DFT results

Crystal	Space group	Functional	Static dielectric constant	experimental value
VDy2O5	Pnma, No. 62	r2SCAN+U, with PBEsol+U's ε∞	13.2	-
fergusonite lanthanum niobate	-	HSEsol	21.6	static permittivity 20 (ceramic, at microwave frequency)
Ta2AlO6	P42/mnm, No. 136	hybrid DFT (HSE06)	24.6	-
Sr2YOsO6	P21/c	r2SCAN, with HSE06's ε∞	18.7	-
Li2Cr2O7	C2/c	DFT (r2SCAN)	6.8	-
Sr4CaO5	I4/m	r2SCAN0	16.8	-
InSiS3	P-31m, No. 162	hybrid DFT (HSE06)	9.5	-
Bi3AgO6	P2/m, No. 10	HSEsol	50.4	-
ZrSiO4	I41/amd	hybrid DFT (HSE06)	12.1	static permittivity 12 (tetragonal)
Zn3MgTe4	I-42m, No. 121	HSEsol	9.2	-
copper thiophosphate	Pmn21, No. 31	DFT (r2SCAN)	9.9	-
Ba3CdTa2O9	P-3m1	r2SCANh	42.1	-
lanthanum dysprosium oxide	Pnma, No. 62	r2SCAN+rVV10	41.0	-
GaCdSbTe	R3m, No. 160	hybrid DFT (HSE06)	13.5	-
glaserite-type V2ScK3O8	-	DFT (PBEsol)	14.9	-
Ba3SeO6	R-3, No. 148	HSEsol	17.7	-
dysprosium orthoferrite	Pnma, No. 62	r2SCAN+U, with HSE06's ε∞	23.5	static permittivity 24.2 (along b, 2 K, LCR meter at 27 kHz)
In2BP3O12	P63/m, No. 176	r2SCANh	6.0	-
spinel manganese ferrite	-	r2SCAN+U, with HSE06's ε∞	16.5	static permittivity 15 (jacobsite, mineral, radio to microwave frequency)
VHfO4	C2/m, No. 12	r2SCAN+U, with HSE06's ε∞	14.1	-
Al2SbP	I-42d, No. 122	r2SCANh	10.5	-
Tm2Te4O11	C2/c, No. 15	r2SCANh	21.8	-
Mg4Se3S	R3m, No. 160	r2SCAN+rVV10	6.5	-
BiTmSr2O6	P21/c, No. 14	r2SCANh	17.4	-